At the DFT-LDA level, ordered Hf0.5Ti1.5GeC3 (P3m1, trigonal) shows a calculated band gap of 0.81 eV. At the r2SCAN+D3(BJ) level, AlFBrI (R3m, rhombohedral) shows a calculated band gap of 1.41 eV. According to DFT (PBEsol), MgPt2Ga (I4/mmm, tetragonal) has a calculated band gap of 0.00 eV. At the HSE06 hybrid DFT level, CuBOSe (Cc, monoclinic) (external pressure of 3 GPa) shows a calculated band gap of 2.42 eV. According to AM05, CuInSb (P4/nmm, tetragonal) has a calculated band gap of 0.00 eV. At the HSE06 hybrid DFT level, K2AlH5 (P4/mmm) shows a calculated band gap of 3.28 eV. At the HSE03 level, CaZrN2 (R-3m) shows a calculated band gap of 1.22 eV. According to DD-r2SCANH, Sr2ZnO2Br2 (C2/m, monoclinic) has a calculated band gap of 6.47 eV. At the GW (G0W0 from PBEsol) level, ZrO2 (P42/nmc) (-2% biaxial strain in the (100) plane) shows a calculated band gap of 5.53 eV. In experiments on unstrained ZrO2 (tetragonal, P42/nmc), the band gap is 5.8 eV. According to HSE06 hybrid DFT, CaPtBN (P4/nmm, tetragonal) has a calculated band gap of 0.00 eV. According to r2SCAN meta-GGA, BaSr2CaO4 (Cmmm) (-1.6% biaxial strain in the (001) plane) has a calculated band gap of 3.18 eV. According to DD-RSH-CAM, Ag2AlInO4 (C2/m) has a calculated band gap of 2.79 eV. According to r2SCAN+rVV10, MgGaAlSe2Te2 (C2, monoclinic) has a calculated band gap of 2.04 eV. At the HSE06 hybrid DFT level, PtPd3Ge2Si2 (Amm2, orthorhombic) shows a calculated band gap of 0.00 eV. At the WC level, In3N2As (I-4m2) shows a calculated band gap of 0.00 eV. According to DD-r2SCANH, ScSeF (P63/mmc, hexagonal) has a calculated band gap of 2.01 eV. According to HSE06 hybrid DFT, Ba2CaAl (P4/mmm, tetragonal) (with the lattice vectors of Sr2CaAl) has a calculated band gap of 0.00 eV. According to HSE06 hybrid DFT, ordered Si0.5Ge0.5 (R3m, rhombohedral) has a calculated band gap of 1.10 eV. As measured, Si0.5Ge0.5 (alloy, amorphous) has an optical gap of 1.45 eV (film, hydrogenated a-Si,Ge:H, about 50 at.% Ge, glow discharge, Tauc plot). At the HSE06 hybrid DFT level, TaNb2HfC4 (P3m1, trigonal) shows a calculated band gap of 0.00 eV. At the HSE06 hybrid DFT level, Hg3SeTe2 (I-4m2) (-2.25% uniaxial strain along [100], other dimensions held) shows a calculated band gap of 0.00 eV. At the DD-RSH-CAM level, Ga2Y2BN5 (Imm2, orthorhombic) shows a calculated band gap of 2.20 eV. According to HISS, In5As3Sb2 (R3m) has a calculated band gap of 0.15 eV. Experiment gives InAs0.6Sb0.4 (random alloy without CuPt ordering, F-43m) a band gap of 0.12 eV (film, 13 K, photoluminescence). According to TPSS, BaAgP (P63/mmc, hexagonal) has a calculated band gap of 0.18 eV. At the evGW0@r2SCAN level, Ag3PSe4 (Pmn21) shows a calculated band gap of 1.34 eV. At the HSE06+D3(BJ) level, InAlO3 (Cmc21, orthorhombic) shows a calculated band gap of 4.21 eV. According to r2SCAN meta-GGA, B2 CsBr has a calculated band gap of 5.17 eV. Measurements on it find a band gap of 7.3 eV. At the DFT (PBEsol) level, BeZn5SSe5 (Pm) (at 0.5 GPa) shows a calculated band gap of 1.60 eV. According to DFT (PBEsol), CaMg5Se6 (C2/m, monoclinic) (-1% (100) biaxial strain) has a calculated band gap of 2.13 eV. According to DFT-LDA, Al3BN4 (P-43m, cubic) (-0.5% (110) biaxial strain) has a calculated band gap of 3.24 eV. At the r2SCAN meta-GGA level, LaPtSb (F-43m, cubic) shows a calculated band gap of 0.31 eV. At the DSH level, InSe (C2/m, monoclinic) (+1.5% equibiaxial strain in (100), other strain components zero) shows a calculated band gap of 2.03 eV. Measurements on unstrained InSe (rhombohedral, R3m) find a band gap of 1.32 eV (indirect). At the HSE06 hybrid DFT level, LiCd2GaS4 (I-42m, tetragonal) (with the lattice vectors of LiZn2GaS4) shows a calculated band gap of 3.47 eV.